Simulation summary

When InTe (P63/mmc) is measured, the band gap is 2.1 eV (film, 1 layer, scanning tunnelling spectroscopy). At the HSE06@PBE level, an ultrathin sheet of indium monotelluride (InTe) (#194) (1 layer) shows a computed smallest direct gap of 2.264 eV.
At the DFT (LDA) level, a (100)-oriented surface of HfSi4C5 (#82) (7.1 Å film) (remark: doubtful: the gap is so narrow that the bands may be crossed or inverted) shows a computed smallest direct gap of 0.186 eV.
According to PBE0@PBE, a (010)-oriented surface of In2YN3 (#71) (7.2 Å film) has a computed smallest direct gap of 1.929 eV.
At the DFT-PBEsol level, hafnium germanate (HfGeO4) (#65) shows a computed smallest direct gap of 1.598 eV.